## GeSnZr2O6 in P4/mmm, at 4 GPa
LAK results
calculated band gap E$_{g}$: 2.02 eV

## Al$_{5}$GaP$_{3}$As$_{3}$ in Cm, lattice parameters set to InAl$_{5}$P$_{3}$As$_{3}$ values
DFT-PBE results
calculated band gap E$_{g}$: 1.42 eV

## HfSiC2 in P3m1
PBE0 results
calculated band gap E$_{g}$: 2.16 eV

## CaF$_{2}$ in Fm$\bar{3}$m
DFT-PBE results
calculated band gap E$_{g}$: 7.10 eV
experiment: band gap 12.0 eV

## Na$_{2}$SeO in P$\bar{6}$m2, under 2.5 GPa
PBE+D3 results
calculated band gap E$_{g}$: 0.30 eV

## Tl$_{2}$CaSi$_{2}$ in P4mm, ε$_{biax}$ = +0.5% in the (110) plane
DFT-PBEsol results
calculated band gap E$_{g}$: 0.00 eV

## ordered GeS$_{0.8}$Se$_{1.2}$ in P$\bar{3}$m1, ε$_{biax}$ = +2.4% in the (0001) plane
rev-vdW-DF2 results
calculated band gap E$_{g}$: 0.00 eV

## BiSbTe3, sheet, +1.5% uniaxial strain in its plane, at right angles to a shortest lattice vector
DFT (LDA) results
calculated band gap E$_{g}$: 0.57 eV

## Cr$_{2}$ZnO$_{4}$ in Fd$\bar{3}$m, ε$_{biax}$ = +2.4% in the (001) plane, all other strains zero
r2SCANh results
remark: not the ground state
calculated band gap E$_{g}$: 3.64 eV

## Sn4Si4Te9S3 in P1
optB88-vdW results
calculated band gap E$_{g}$: 0.91 eV

## La2ScFeO6 in R-3, at 5 GPa
mBJ results
calculated band gap E$_{g}$: 0.00 eV

## CuCd in P4mm
vdW-DF2 results
calculated band gap E$_{g}$: 0.00 eV

## ordered Mg$_{0.375}$Zn$_{0.625}$S$_{0.5}$Se$_{0.5}$ in Pm, -0.75% uniaxial strain parallel to [010]
PBE+D3 results
calculated band gap E$_{g}$: 1.85 eV

## WS$_{3}$ in Pm$\bar{3}$m, ε$_{biax}$ = -1.2% in the (111) plane
TPSS results
calculated band gap E$_{g}$: 0.00 eV

## AgF$_{2}$, sheet
DFT-PBEsol results
calculated band gap E$_{g}$: 0.00 eV

## ordered Ge$_{0.625}$Si$_{0.375}$ in P3m1, -2.4% uniaxial deformation along [11$\bar{2}$0], cell otherwise fixed
PBEsol0 results
calculated band gap E$_{g}$: 1.20 eV

## FeZrSr$_{2}$O$_{6}$ in Fm$\bar{3}$m
DFT (r2SCAN) results
calculated band gap E$_{g}$: 0.00 eV

## PdCoGeSi in P4mm
rev-vdW-DF2 results
calculated band gap E$_{g}$: 0.00 eV

## AlGeSiO$_{6}$ in P2, ε$_{biax}$ = -0.8% in the (001) plane
DFT-PBEsol results
calculated band gap E$_{g}$: 0.00 eV

## Al$_{2}$Nb$_{3}$ZrC$_{2}$ in P3m1, under 6 GPa
SCAN results
calculated band gap E$_{g}$: 0.00 eV

## NiCoGe$_{2}$ in Pmc2$_{1}$, shear strain of +3.38% between the [100] and [010] directions
DFT-PBE results
calculated band gap E$_{g}$: 0.00 eV

## C3Si in P3m1, +2.4% shear strain between [0001] and [1-100]
DFT (r2SCAN) results
calculated band gap E$_{g}$: 1.47 eV

## B2NP in Cm, -2.4% uniaxial strain along [001]
GFN1-xTB (tight binding) results
calculated band gap E$_{g}$: 0.00 eV

## TaYO$_{4}$ in I$\bar{4}$m2
RPBE results
calculated band gap E$_{g}$: 2.65 eV
experiment: TaYO4 (P2/c): optical gap 5.1 eV (at an unstated temperature, from absorption and luminescence, on a powder)